DFT results

DFT (PBEsol) predicts that rhombohedral ZnGeN₂ (R3m) (remark: without LO-TO splitting) has a top zone-centre optical mode of 767 cm^-1. Experimentally, ZnGeN2 (Pna21) has a highest zone-centre phonon of 785.9 cm⁻¹ (single crystal, polarized micro-Raman).